Computed values

defect chalcopyrite mercury gallium selenide / PBEsol / theoretical electronic band gap: 0.94 eV; vs expt.: band gap = 1.95 eV
Sn<sub>5</sub>Ge<sub>3</sub>O<sub>8</sub> (space group No. 8) / HSE06@PBE (remark: doubtful: the cell's symmetry or starting geometry may have kept it from a lower structure) / theoretical electronic band gap: 2.14 eV
Ga<sub>2</sub>InP<sub>2</sub>As (space group No. 156), under 6 GPa pressure / HSE06@PBE / theoretical electronic band gap: 1.36 eV
BiSbS<sub>2</sub> (space group No. 156), (0001) plane strained biaxially by +3.6%, remaining dimensions unchanged / PBEsol+D3 / theoretical electronic band gap: 0.00 eV
InHF<sub>2</sub> (space group No. 123) / HSEsol / theoretical electronic band gap: 2.33 eV
Al<sub>2</sub>PAs (space group No. 156) / HSE06+D3(BJ) / theoretical electronic band gap: 2.41 eV
VRuO<sub>4</sub> (space group No. 65), (001) plane strained biaxially by +3%, remaining dimensions unchanged / BLYP / theoretical electronic band gap: 0.00 eV
NbZrCN (space group No. 99), -1.5% [001] uniaxial strain / revPBE / theoretical electronic band gap: 0.00 eV
TiHfSi<sub>4</sub> (space group No. 38), +1.5% [100] uniaxial strain / PBEsol / theoretical electronic band gap: 0.00 eV
GST124, two-dimensional (2D) nanosheet, in the SnSb<sub>2</sub>Te<sub>4</sub> lattice / HSE03 / theoretical electronic band gap: 0.86 eV
HfNbAlC (space group P-3m1) / r²SCAN / theoretical electronic band gap: 0.00 eV
SnAl (space group No. 194), in the GaSn lattice / PBEsol / theoretical electronic band gap: 0.00 eV